crystal	symmetry	case	experimental value	method	result
Na2PtS2	Cmc21	-	-	r²SCANh	net magnetic moment 0.00 μB per atom
Ru8B7P	Amm2	compare: mixture	-	RPBE against the same mixture	energy in RPBE above the mixture of its competing phases 28 meV per atom
mercury selenide	P3_221	-	HgSe (α, F-43m): formation enthalpy -57 kJ/mol (298.15 K, evaluated from vapour pressure, emf and solubility data)	GGA-PBE	formation energy -0.20 eV per atom
AuSiP	R3m	-	-	HSE	calculated least direct gap 1.58 eV
La2CrO2I4	C2/m	-	-	r²SCAN+U	density 5.36 g/cm³; energy above competing phases 66 meV/atom
cobalt trifluoride	Cmmm	-	CoF3 (R-3c): volume 12.09 Å³/atom (diffraction)	r²SCAN+U	volume 13.7 Å³ per atom
GdCr2Si2C	P4/mmm	-	-	r²SCAN	formation energy -0.44 eV per atom
BaBeSi2O6	P2_1	-	-	r²SCAN	calculated least direct gap 6.07 eV
MoSCl	F-43m	-	-	GGA-PBE	density 4.61 g/cm³; energy above competing phases 28 meV/atom; cohesive energy 4.52 eV/atom
PbBr2	Fm-3m	-	-	HSEsol	net magnetic moment 0.00 μB per atom
yttrium metaborate	P2_1	-	-	r²SCAN	formation energy -2.94 eV per atom
antiperovskite Ca3PbN	-	-	-	GGA-PBE	net magnetic moment 0.00 μB per atom
FeVO4·H2O	P-1	-	-	r²SCAN+U	calculated least direct gap 2.76 eV
AgPdMoCl6	P312	-	-	r²SCAN+U+rVV10	net magnetic moment 0.00 μB per atom
LiYbH3	Pm-3m	-	-	GGA-PBE	formation energy -0.46 eV per atom
Ni2CoSe3	P63/mcm	-	-	r²SCAN+rVV10	calculated band gap 0.00 eV